{"compound": "(10-10) NbPr3O4Cl6 surface", "space_group": "P63/m", "method": "r2SCAN+rVV10", "remark": "4f levels left out", "semilocal electron affinity [eV]": 5.14, "semilocal ionisation energy [eV]": 8.73}
{"compound": "(110) chalcopyrite CuBSe2 surface", "method": "r2SCAN+rVV10", "semilocal electron affinity [eV]": 3.25, "semilocal ionisation energy [eV]": 4.90}
{"compound": "(100) Tl3LiO2 surface", "space_group": "C2/m", "method": "r2SCAN+rVV10", "remark": "about 0.5 eV more on a face of like energy", "semilocal electron affinity [eV]": 3.85, "semilocal ionisation energy [eV]": 4.79}
{"compound": "(010) GaCdON surface", "space_group": "Pca21", "method": "r2SCAN+rVV10", "semilocal electron affinity [eV]": 4.28, "semilocal ionisation energy [eV]": 5.13}
{"compound": "(010) M-fergusonite TaSmO4 surface", "method": "r2SCAN", "remark": "4f levels left out", "semilocal electron affinity [eV]": 2.99, "semilocal ionisation energy [eV]": 7.59}
{"compound": "(110) AgLiO surface", "space_group": "I4/mmm", "method": "r2SCAN+rVV10", "semilocal electron affinity [eV]": 2.90, "semilocal ionisation energy [eV]": 4.39}
{"compound": "cubic SrTiO3", "space_group": "Pm-3m", "system": "(11-20) surface", "method": "r2SCAN+rVV10", "remark": "about 0.3 eV more on a face of like energy", "semilocal electron affinity [eV]": 4.16, "semilocal ionisation energy [eV]": 6.46, "experimental value": "SrTiO3 (Pm-3m): electron affinity = 3.9 eV; SrTiO3 (cubic perovskite, Pm-3m): ionisation energy = 7.5 eV ((001) face, photoelectron spectroscopy)"}
{"compound": "(010) MoAs2O6 surface", "space_group": "Aea2", "method": "r2SCAN+rVV10", "semilocal electron affinity [eV]": 5.64, "semilocal ionisation energy [eV]": 7.49}